Calculated properties

We ran PBE on YLuTa2O8 (#5) ((001)-plane biaxial strain: -1.2%) and found that its calculated minimum direct band gap is 4.087 eV.

When HfCo6Ge6 (#191) is calculated with PBEsol, the lattice parameter a is 4.979 Å, the c is 7.685 Å, the D_calc is 9.740 g cm⁻³, the mean nearest-neighbour (NN) spacing is 2.424 Å, the shortest Ge–neighbor distance in the first coordination shell is 2.395 Å and the maximum distance from Ge to its first-shell neighbors is 2.611 Å.

We ran PBE on MgZnO2 (#156) and found that its cell volume per atom is 12.3 Å3/atom.

When wurtzite gallium arsenide is calculated with HSE06@PBE, the calculated band gap E_g is 1.12 eV. In the lab, GaAs (zincblende, F-43m) shows a band gap of 1.42 eV (298 K).

When CdI2-type platinum diselenide is calculated with optB88-vdW (remark: doubtful: it relaxed to a cell whose proportions differ from the given one's by over 8%), the density of states within about 0.2 eV of the Fermi energy is 0.179 states/eV per atom.

We ran PBE on α-germanium telluride (#160) ((0001)-plane biaxial strain: +0.75%) (remark: without LO-TO splitting) and found that its maximum zone-center phonon frequency (no LO-TO splitting) is 133 cm-1. As measured, unstrained GeTe (rhombohedral, R3m) has a highest zone-centre phonon of 122 cm⁻¹ (A1 mode, Raman).

We ran PBEsol on La3NbO7 (#63) and found that its directionally averaged hole effective mass (harmonic mean) is 2.127 m₀.

When CoZnO3 (#148) (+1% strain applied along the [0001] axis) is calculated with MACE-MPA-0 (machine-learned potential), the strain energy is 0.510 meV per atom and the σ (uniaxial, tension positive) is 1.680 GPa.

When a sheet of InGaSSe is calculated with PBEsol (remark: doubtful), the IP is 5.81 eV.

We ran PBEsol on a sheet of hafnium disulfide (HfS2) and found that its mean nearest-neighbour (NN) spacing is 2.527 Å, its vertical distance between the top and bottom atoms is 2.890 Å, its lattice parameter a is 3.590 Å and its ⟨d⟩ from the Hf site to its 6 NNs is 2.527 Å.

We ran rVV10 on CdCl2-type cobalt chloride and found that its modulus of rigidity (Hill average) is 12.29 GPa, its aggregate Young's modulus Y (VRH) is 32.33 GPa, its elastic modulus C11 is 70.48 GPa, its elastic modulus C12 is 30.66 GPa, its elastic modulus C13 is 12.59 GPa and its elastic modulus C33 is 34.26 GPa.

We ran LAK on face-centered cubic palladium and found that its bulk modulus is 131 GPa. When Pd (Fm-3m) is measured, the bulk modulus is 187 GPa (fcc).

When MgCdHgSe3 (P3m1) is calculated with PET-OMat-S (machine-learned potential), the modulus of rigidity (Hill average) is 14.87 GPa, the aggregate Young's modulus Y (VRH) is 40.06 GPa, the elastic modulus C11 is 68.52 GPa, the elastic modulus C12 is 34.18 GPa, the elastic modulus C13 is 29.27 GPa and the elastic modulus C33 is 70.47 GPa.

When LiBiSe3 (#167) is calculated with r²SCAN+D4, the density of states within about 0.2 eV of the Fermi energy is 0.483 states/eV per atom.

When YInSnMoS8 (I-4m2) (at 3 GPa) is calculated with vdW-DF2 (remark: doubtful), the density of states within about 0.4 eV of the Fermi energy is 0.271 states/eV per atom.

We ran PET-OMat-S (machine-learned potential) on IrNi (#123) and found that its bulk modulus is 266 GPa.

We ran r2SCAN on SiO2 (Cc) (-1.2% uniaxial strain along [010]) and found that its electron effective mass m* is 0.55 m₀. Measurements on SiO2 (amorphous) find an electron mass of 0.5 m_e (film, tunnelling effective mass, thermally grown thin oxide, Fowler-Nordheim tunnelling).

We ran GW (G₀W₀@PBE) on SnTiS2Se2 (#156) and found that its calculated band gap E_g is 0.85 eV.

We ran PW91 on Cd3Hg2Zn2Te7 (#160) ((0001) plane strained biaxially by +2.25%, remaining dimensions unchanged) and found that its calculated minimum direct band gap is 0.207 eV.

We ran EAM (force field) on TaTiAl6 (#187) and found that its cell volume per atom is 16.9 Å3/atom.

When cadmium metaarsenate (CdAs2O6) (#162) is calculated with vdW-DF, the elastic modulus C33 is 145.0 GPa, the elastic modulus C44 is 41.13 GPa, the Voigt-Reuss-Hill Poisson ratio ν_VRH is 0.292, the polycrystalline longitudinal elastic wave velocity v_l is 6.051 km s⁻¹, the shear sound speed (polycrystalline) is 3.280 km s⁻¹ and the Θ_D (elastic) is 472.3 K.

When magnesium sulfide (MgS) (#186) is calculated with r2SCAN, the cell volume per atom is 22.7 Å3/atom. Experiment gives MgS (Fm-3m) a volume of 17.61 Å³/atom (diffraction).

When Ni11Ge2Se4 (#99) ((001) plane strained biaxially by +2.4%, remaining dimensions unchanged) is calculated with rev-vdW-DF2, the mean nearest-neighbour (NN) spacing is 2.396 Å, the shortest Ni–neighbor distance in the first coordination shell is 2.303 Å and the maximum distance from Ni to its first-shell neighbors is 2.625 Å.

We ran PET-OMAD-S (machine-learned potential) on RbCaF3 (Pm-3m) and found that its cell volume per atom is 17.5 Å3/atom. Measurements on it find a volume of 17.56 Å³/atom (diffraction).

When CdSn2CuO4 (Imm2) is calculated with MACE-MPA-0 (machine-learned potential) (remark: doubtful: it relaxed to a cell whose proportions differ from the given one's by over 8%), the heat of formation is -1.07 eV/atom.

We ran rVV10 on a sheet of Bi2Al2As3I3 (at the lattice parameters of Bi2Al2As3Br3) and found that its mean nearest-neighbour (NN) spacing is 2.627 Å, its vertical distance between the top and bottom atoms is 8.718 Å and its average first-shell bond length around the I site is 2.628 Å.

We ran LDA on 10H-silicon carbide (#156) (at p = 15 GPa) and found that its calculated minimum direct band gap is 3.095 eV. Experiment gives SiC (3C, F-43m) at ambient pressure a smallest direct gap of 5.8 eV (X5v-X1c critical point transition, assigned with band calculation, reflectivity).

When TiO2 (C2/m) (on the lattice of ZrO2) is calculated with r2SCAN (remark: doubtful: a control may not isolate what it is meant to, or may not be quite as described), the electron effective mass m* is 8.65 m₀. Experiment gives unstrained TiO2 (anatase, I41/amd) an electron mass of 1 m_e (single crystal).

We ran r2SCAN on α-Sn (Fd-3m) and found that its cell volume per atom is 35.4 Å3/atom. Measurements on Sn (Fd-3m) find a volume of 34.19 Å³/atom (diffraction).

We ran PBE on B3N2P (#8) (+2.4% strain applied along the [010] axis) and found that its electron effective mass m* is 0.50 m₀.

When magnesium germanium nitride (MgGeN2) (#187) is calculated with PBEsol (remark: doubtful), the density of states within about 0.2 eV of the Fermi energy is 0.070 states/eV per atom.

When dicobalt boride (Co2B) (#140) ((001)-plane biaxial strain: -1.5%) is calculated with PBE, the net magnetization is 0.67 μB per atom. Experimentally, unstrained Co2B (I4/mcm) has a saturation moment per atom of 0.507 μB (printed per 3d atom).